DFT results

Formula  Space group  System  Functional  Remark  Result  measured
Ag2InGaO4  P-3m1  -  a photodiode's simulation (drift-diffusion, with HSE06's gap and AMSET on r2SCAN's bands)  -  photodiode 3 dB bandwidth 1.24 GHz; product of 3 dB bandwidth and QE 0.62 GHz; saturation current density J_sat 218.5 A/cm²; QE at 355 nm 50 %  -
zirconium telluride ZrTe4  P4/mcc  -  r2SCAN+rVV10  -  formation energy per atom -0.66 eV/atom  -
(11-22)-oriented intermetallic LuCo3Be2 surface  P6/mmm  -  PBEsol  -  vacuum work function 4.19 eV  -
Ag2CdSiSe2S2  C2  -  r²SCAN  -  volume per atom 23.9 Å³ per atom  -
scandium(III) selenide (Sc2Se3)  Fddd  -  Boltzmann equation in r2SCAN+rVV10  -  relative coherence contribution to the lattice thermal conductivity at room temperature (dispersion-corrected r2SCAN) 5.69 %; anisotropy factor κ_lat(max)/κ_lat(min) at room temperature from the BTE with the r2SCAN meta-GGA 1.09; lattice thermal conductivity along the least conductive direction at room temperature (BTE, r2SCAN) 4.37 W/mK; mode-averaged phonon linewidth normalized by frequency at room temperature in r2SCAN with van der Waals corrections 1.3 %; BTE-calculated mean phonon thermal conductivity κ_ph at room temperature using the r²SCAN functional 4.60 W/mK  -
powellite (calcium molybdate)  -  without spin polarization  r2SCAN0  -  volume per atom 12.8 Å³ per atom  CaMoO4 (I41/a): volume 12.99 Å³/atom (298 K, diffraction)
CsNiAsO4  R-3  -  Boltzmann equation in r2SCAN+U  without scattering by spins  r2SCAN+U Boltzmann-transport phonon thermal conductivity anisotropy factor (highest/lowest direction) at room temperature 3.26; lattice thermal conductivity along the least conductive direction at room temperature (BTE, r2SCAN+U) 1.42 W/mK; average κ_lat (r2SCAN+U, 300 K) 3.55 W/mK  -
ZnNiSi2O6  C2/c  -  HSE06, on the structure from r2SCAN+U  -  electronic contribution to the dielectric constant 3.04  -
Gd3InO6  R-3  -  r²SCAN  without LO-TO splitting  highest Γ-point phonon frequency 594 1/cm  -
Ba8In8O19  Cm  -  PBE0  -  net magnetic moment μ 0.00 μB/atom  -
Ga4TeSe3  P63mc  -  an optimally tuned hybrid (PBE-based)  -  tuned short-range exact-exchange mixing parameter 33.7 %; Wannier function spread (tuning orbital) 3.50 Å²  -
CaCu5-type GdFe5  P6/mmm  -  r²SCAN  -  net magnetic moment μ 0.85 μB/atom  saturation moment per atom 0.833 μB (hexagonal)
lithium cadmium indium telluride LiCd2InTe4  I-42m  -  phonons at Γ and the response to a field (r2SCAN+rVV10)  -  static dielectric constant used in AMSET 9.7; effective energy of the polar optical phonons 19 meV  -
cesium yttrium zinc telluride CsYZnTe3  Cmcm  -  strained cells' levels (r2SCAN, without spin-orbit coupling)  -  deformation potential Ξ of the conduction band 1.0 eV  -
HgSiN2  Pna21  -  Boltzmann equation in r2SCAN  -  proportion of κ_L due to wave-like phonon tunnelling at room temperature (Boltzmann equation, r2SCAN) 6.10 %; anisotropy factor κ_lat(max)/κ_lat(min) at room temperature from the BTE with the r2SCAN meta-GGA 1.20; lattice thermal conductivity along the least conductive direction at room temperature (BTE, r2SCAN) 4.65 W/mK; mean relative spectral width of the phonon modes at room temperature from Boltzmann transport theory at the r²SCAN level 1.29 %; BTE-calculated mean phonon thermal conductivity κ_ph at room temperature using the r²SCAN functional 5.16 W/mK  -
CuIn2AsTe2  I-4m2  -  Boltzmann equation in r2SCAN+rVV10  -  anisotropy factor κ_lat(max)/κ_lat(min) at room temperature from the BTE with the r2SCAN meta-GGA 1.50; lattice thermal conductivity along the least conductive direction at room temperature (BTE, r2SCAN) 6.48 W/mK; mode-averaged phonon linewidth normalized by frequency at room temperature in r2SCAN with van der Waals corrections 1.4 %; BTE-calculated mean phonon thermal conductivity κ_ph at room temperature using the r²SCAN functional 8.65 W/mK  -
barium scandium iridium oxide Ba2ScIrO6  Fm-3m  -  r²SCAN  -  bulk modulus B 164 GPa  -
Cd4OS3  Pmn21  -  r²SCAN  -  net magnetic moment μ 0.00 μB/atom  -
inverse Heusler Fe2CoAl  -  -  PBEsol  -  smallest principal value of the phonon-limited resistivity tensor at room temperature 12.35 μΩ·cm; mean current spin polarization ⟨P⟩ (e-ph scattering only) 64 %; absolute value of the average spin polarisation of the phonon-limited current 64 %; maximum spin polarization of the phonon-limited current over all directions 64 %  -
scandium titanium oxide Sc2Ti2O7  C2/m  -  r²SCAN  -  r2SCAN Boltzmann-transport lattice thermal conductivity κ_l along the best-conducting direction at room temperature 7.76 W/mK  -
intermetallic TiNbTc2  Fm-3m  -  r²SCAN  -  r2SCAN square-wire resistivity ρ (w = 8 nm, T = 300 K, any SOC correction included) 19.8 μΩ·cm; τ_Drude (300 K, r2SCAN, SOC-corrected where applicable) 11.2 fs; electrical resistivity due to phonon scattering at 77 K in the Ziman approximation, using r2SCAN with any correction for spin-orbit interaction 1.04 μΩ·cm; ħω_p (r2SCAN, incl. any SOC correction) 6.59 eV; temperature coefficient of the phonon-limited resistivity at room temperature 0.385 % per K; ratio of worst-direction to best-direction resistivity in r2SCAN, after any SOC correction 1.00  -
perovskite gadolinium scandate  -  -  r²SCAN  -  cutoff MFP giving half of the total lattice thermal conductivity at room temperature by the BTE with the r2SCAN meta-GGA 63.0 nm; fractional four-phonon contribution to the inverse lifetime of heat-carrying phonons at room temperature from Boltzmann transport theory at the r2SCAN level 11.2 %  -
magnesium vanadium oxide MgVO2  R-3m  -  r2SCAN+U, with HSE06's ε∞  -  highest phonon frequency at Γ with the non-analytical term correction 694 1/cm; largest principal refractive index 2.08  -
Ag2SiO3  P212121  -  r²SCAN  -  mass density 6.01 g/cm3; E_hull (compound itself excluded from the hull) 13 meV atom⁻¹; atomisation energy per atom 4.73 eV/atom  density 6070 kg/m³ (orthorhombic)